According to HISS, the neutral point defect v_{O} (site 1 of 3) in SrGa2O4 (strontium gallate) in Ama2 (42-atom supercell) has a calculated largest Eg near the Fermi energy of 4.128 eV and a calculated highest occupied to lowest unoccupied eigenvalue gap of 4.128 eV. Experiment gives undoped SrGa2O4 (phase not stated) an optical gap of 4.7 eV (optical absorption).

According to hybrid DFT (HSE06), K4H4Se2Mo5O23 in C2 has a calculated largest Eg near the Fermi energy of 4.216 eV and a calculated highest occupied to lowest unoccupied eigenvalue gap of 4.216 eV.

According to GW (G₀W₀@r2SCAN), the neutral point defect v_{B} in HgB2SnO6 in R-3 (40-atom supercell) (remark: doubtful) has a calculated largest Eg near the Fermi energy of 2.023 eV.

According to PBEsol+D3, the point defect Se_{S} (site 4 of 4) in ZnPbS2 in P3m1 (1 of 16 replaced) has a calculated largest Eg near the Fermi energy of 0.224 eV and a calculated highest occupied to lowest unoccupied eigenvalue gap of 0.224 eV.

At the evGW@r2SCAN level, the point defect In_{Al} in AlBa3N3 in P63/m (1 of 6 replaced) shows a calculated largest Eg near the Fermi energy of 0.523 eV and a calculated highest occupied to lowest unoccupied eigenvalue gap of 0.523 eV.

At the hybrid DFT (HSE06) level, As substituting for O (next to 1 V) in ZrV2O7 in Pa-3 (1 in 28) shows a calculated largest Eg near the Fermi energy of 1.694 eV, a calculated highest occupied to lowest unoccupied eigenvalue gap of 1.694 eV, a net spin magnetisation per cell of 1 μB and a maximum atom-resolved spin moment of 0.403 μB. As measured, undoped ZrV2O7 (Pa-3) has an optical gap of 2.05 eV (ceramic, 298 K, UV-vis absorption).

According to hybrid DFT (HSE06), the point defect Sb_{Te} (site 3 of 4) in ZnCd6Se3Te4 in Cm (12.5% Sb-doped) has a calculated largest Eg near the Fermi energy of 0.876 eV and a calculated highest occupied to lowest unoccupied eigenvalue gap of 0.000 eV.

According to DFT-PBEsol, the point defect Sc_{V} in scheelite-type yttrium orthovanadate (1 of 4 replaced) has a calculated largest Eg near the Fermi energy of 2.376 eV and a calculated highest occupied to lowest unoccupied eigenvalue gap of 0.000 eV. As measured, undoped YVO4 (zircon, I41/amd) has a band gap of 3.8 eV (single crystal, optical absorption and reflectance).

According to GW (G₀W₀@r2SCAN), a neutral Cl interstitial in Cs2SnCl4Br2 in I4/mmm (36-atom cell) has a calculated largest Eg near the Fermi energy of 2.930 eV and a calculated highest occupied to lowest unoccupied eigenvalue gap of 2.930 eV.

At the DFT (r2SCAN) level, GeBi2Te4 in R-3m shows a calculated largest Eg near the Fermi energy of 0.816 eV and a calculated highest occupied to lowest unoccupied eigenvalue gap of 0.816 eV. Experimentally, it has a band gap of 0.2 eV.

According to hybrid DFT (HSE06), the neutral point defect Sc_{Ga} (site 1 of 2) in GaInScN3 in Cm (36-atom supercell) has a calculated largest Eg near the Fermi energy of 2.585 eV and a calculated highest occupied to lowest unoccupied eigenvalue gap of 2.585 eV.

At the r2SCAN+rVV10 level, the neutral point defect As_{Al} (site 3 of 5) in ordered In0.125Al0.875As in Pmm2 (32-atom supercell) shows a calculated largest Eg near the Fermi energy of 0.206 eV and a calculated highest occupied to lowest unoccupied eigenvalue gap of 0.115 eV.

According to hybrid DFT (HSE06), an atomically thin sheet of Sr2SeBr2 has a calculated largest Eg near the Fermi energy of 4.484 eV and a calculated highest occupied to lowest unoccupied eigenvalue gap of 4.484 eV.

According to DD-RSH-CAM, Na2AgTlF6 in R3 (remark: doubtful) has a calculated largest Eg near the Fermi energy of 5.831 eV.

At the hybrid DFT (HSE06) level, the point defect Se_{Te} (site 1 of 3) in ordered Mg0.2Zn0.8Te in I-4m2 (1 of 25 replaced) shows a calculated largest Eg near the Fermi energy of 2.264 eV and a calculated highest occupied to lowest unoccupied eigenvalue gap of 2.264 eV.

According to TPSSh, the point defect Se_{F} in GaTlK2F6 in R-3 (1 of 18 replaced) has a calculated largest Eg near the Fermi energy of 3.213 eV, a calculated highest occupied to lowest unoccupied eigenvalue gap of 1.030 eV, a net spin magnetisation per cell of 1 μB and a maximum atom-resolved spin moment of 0.410 μB.